Formula & Symmetry & experiment & Method & Remark & V/N [Å³/atom] \\
\hline
CsNa2CuS2 & I4/mmm & - & DFT-PBEsol & - & 27.3 \\
KNaLiLaI6 & R3 & - & DFT-PBEsol & - & 39.8 \\
Sc4InGeC2 & P-6m2 & - & MACE-MPA-0 (machine-learned potential) & - & 17.7 \\
Ba8ZnGa2 & C2/m & - & PET-MAD-S 1.6 (machine-learned potential) & - & 43.4 \\
Hg3PbTe4 & Pm-3m & - & DFT (LDA) & - & 27.4 \\
YCu4Ga2 & I4/mmm & - & DFT-r2SCAN & - & 14.7 \\
ordered Ta1.5Nb1.5In & I4mm & - & optB88-vdW & - & 19.1 \\
CaS2O6 & R3 & - & SevenNet-l3i5+D3(BJ) (machine-learned potential) & - & 16.7 \\
CdZn3S2Se2 & Cm & - & DFT-PBEsol & - & 22.1 \\
As2PS6 & P-31m & - & vdW-DF3-opt1 & - & 20.2 \\
Mg4Hf4SbAs3 & Amm2 & - & PET-OMat-S (machine-learned potential) & - & 21.1 \\
TiVC & I41md & - & DFT-r2SCAN & - & 12.0 \\
paramontroseite vanadium(IV) oxide & - & volume = 11.21 Å³/atom (diffraction) & SevenNet-0 (machine-learned potential) & doubtful: it relaxed to a cell whose proportions differ from the given one's by over 8% & 11.4 \\
Cd3Hg2S3Se2 & C2 & - & r²SCAN+rVV10 & - & 26.5 \\
zirconium diphosphate (ZrP2O7) & Pnnm & ZrP2O7 (Pbca): volume = 14.01 Å³/atom (diffraction) & DFT-r2SCAN & - & 15.7 \\
V3Si5Ge & C2 & - & DFT-PBEsol & - & 12.8 \\
ordered Ta0.1Nb0.9 & P4/mmm & - & DFT-r2SCAN & - & 18.0 \\
FeCoPd4 & P4/mmm & - & PET-OMat-S (machine-learned potential) & - & 14.2 \\
RuIrO4 & I41md & - & r²SCAN+D3(BJ) & - & 10.4 \\
TiIrSi & P-6m2 & - & vdW-DF-cx & - & 14.3 \\
SrMg5Se2S4 & C2 & - & PET-OMAD-S (machine-learned potential) & - & 19.8 \\
Rb4KH5 & R-3m & - & DFT-r2SCAN & - & 26.1 \\
BaFeRhAs2 & I-4m2 & - & DFT-PBEsol & - & 19.9 \\
thallium nickelate (TlNiO3) & Pnma & TlNiO3 (P21/c): volume = 10.66 Å³/atom (diffraction) & DFT-r2SCAN & - & 10.6 \\
Fe4Co6AlGa & C2/m & - & MACE-MPA-0 (machine-learned potential) & - & 11.7 \\
Au3Cu & R-3m & Au3Cu (Pm-3m): volume = 15.76 Å³/atom (diffraction) & EAM (force field) & - & 15.4 \\
Bi2Sb4S4Te5 & Cm & - & r²SCAN+rVV10 & - & 30.0 \\
Sc3RuAg2 & P4/mmm & - & DFT-r2SCAN & - & 18.7 \\
Pd5HgSe & P4/mmm & - & DFT-r2SCAN & - & 16.7 \\
Y4CBiSb & Cmcm & - & DFT-PBEsol & - & 25.3 \\
Sr6AgIn & Fmmm & - & DFT-PBEsol & doubtful: it relaxed to a cell whose proportions differ from the given one's by over 8% & 41.1 \\
PbCdOCl2 & P21/c & - & DFT-r2SCAN & - & 23.0 \\